Compound	Symmetry	System	observed	Theory	Remark	Result
SrLaPt2Ga2	P-3m1	-	-	vdW-DF	doubtful: it includes the strain energy of another functional's geometry	energy of formation -1.0 eV per atom
tetragonal CdTl2Cl2	I4/mmm	-	-	PBEsol	-	mean electronic relative permittivity 5.615; long-wavelength refractive index (mean over directions) 2.370
orthorhombic boron nitride	Fmm2	at p = 1.5 GPa	BN (F-43m) at ambient pressure: volume = 5.91 Å³/atom (diffraction)	rev-vdW-DF2	-	volume 9 Å³ per atom
orthorhombic Mn6AlGa2Si3	Immm	-	-	PBEsol	-	density of states within about 0.4 eV of the Fermi level 0.631 states/eV per atom; spin polarisation near the Fermi level -43.10 %; shear modulus (Hill average) 70.31 GPa; Young's modulus (Hill average) 186.2 GPa; highest zone-centre vibration of the computed cell 373.6 cm⁻¹; largest spin moment on one atom 2.025 μB
monoclinic YBS3	C2/m	(001) plane strained biaxially by +0.75%	-	PBEsol	-	volume 18 Å³ per atom
D019 WCo3	P63/mmc	+3% biaxial strain in the (10-10) plane	-	BEEF-vdW	-	density of states within about 0.2 eV of the Fermi level 0.763 states/eV per atom; spin polarisation near the Fermi level -11.58 %; largest spin moment on one atom 0.508 μB; energy relative to the unstrained cell 31.60 meV/atom; mean in-plane stress, positive in tension 13.62 GPa
Hf3PtCu2	P4/mmm	-	-	PBEsol	-	volume 17 Å³ per atom
triclinic Ag2AlAsS4	P1	(001) plane strained biaxially by +2.4%	-	PBEsol	-	longest distance from S to its first shell of neighbours 2.686 Å; strain normal to the (001) plane -2.672 %
orthorhombic ordered InP0.6Sb0.4	Imm2	-	-	PBEsol	-	elastic Debye temperature 243.5 K
tetragonal ordered Mo0.5W0.5O3	P4/n	-	-	r²SCAN+rVV10	doubtful	mean electron mass 0.30 electron masses
cubic ScCo2Sn	Fm-3m	(001) plane strained biaxially by -1.5%	unstrained ScCo2Sn (Fm-3m): saturation moment per atom = 0.255 μB (at 4.2 or 5 K)	r²SCAN+SOC	-	net moment 0.3 μB per atom
tetragonal In2Ag2SnSb	P4mm	-	-	HISS+SOC	-	calculated band gap 0.0 eV
hexagonal CaMg3	P63/mmc	-	-	mBEEF	-	energy of formation 0.0 eV per atom
orthorhombic La2Y2BiSb	Imma	-	-	LDA	doubtful: it includes the strain energy of another functional's geometry	energy of formation -0.8 eV per atom
SrSeO4	I41/a	-2.25% biaxial strain in the (001) plane	-	PBEsol	-	energy relative to the unstrained cell 6.743 meV/atom; mean in-plane stress, positive in tension -3.615 GPa
orthorhombic GaAl2As3	C222	constrained to the GaAl2P3 lattice	-	HSE06	-	calculated smallest direct gap 1.935 eV
hexagonal ordered In0.25Al0.75S	P63mc	-	-	DD-RSH-CAM	-	calculated band gap 2.5 eV
monoclinic Sr6As3ICl2	C2/m	-	-	r2SCAN	-	density 3.961 g/cm³; mean distance to the nearest neighbour 3.108 Å; lattice constant a 7.887 Å; lattice constant b 13.66 Å; lattice constant c 7.836 Å; β of the conventional cell 109.6 °
tetragonal CuAgB2S4	I-4	-	-	r²SCANh	-	volume 15 Å³ per atom
tetragonal TaPO5	P4/nmm	at p = 20 GPa	-	PBEsol	-	lowest optical phonon at the zone centre (negative if imaginary) -162.4 cm⁻¹; mean electronic relative permittivity 4.190; long-wavelength refractive index (mean over directions) 2.047; birefringence (extraordinary less ordinary index) 0.108
tetragonal Sr2Zn	I4/mmm	-	-	r²SCAN+SOC	-	calculated band gap 0.0 eV
alpha-tantalum hemicarbide	-	-	volume = 13.77 Å³/atom (293 K, diffraction)	PBEsol	-	volume 14 Å³ per atom
Sc2ZrN3	Immm	-	-	BEEF-vdW	-	density of states within about 0.2 eV of the Fermi level 0.199 states/eV per atom
monoclinic BePb3Sn2Te6	C2/m	-	-	PET-OMAD-S (machine-learned potential)	-	volume 30 Å³ per atom
TiIn3	I4/mmm	-	-	HSE06	-	bulk modulus 84 GPa
Cs2PoBr2Cl4	I4/mmm	-	-	HSE06	-	calculated band gap 3.6 eV
Be2Zn3S4Se	I-4m2	-	-	PBEsol	-	calculated band gap 2.7 eV
orthorhombic Nb2TiMo3	Cmm2	-	-	r2SCAN	-	resistivity at 300 K 28 μΩ cm
monoclinic ordered Ba2CuSb1.5P0.5	Cm	-	-	AM05	-	density of states within about 0.2 eV of the Fermi level 0.515 states/eV per atom
cubic VPtGa	F-43m	-	-	TPSSh	-	calculated band gap 0.8 eV
tetragonal Sc4La	I4/m	-	-	vdW-DF-C09	-	density of states within about 0.2 eV of the Fermi level 1.682 states/eV per atom
hexagonal SnBeSeTe	P63mc	-	-	r²SCAN+rVV10	without LO-TO splitting	top optical phonon 461 cm⁻¹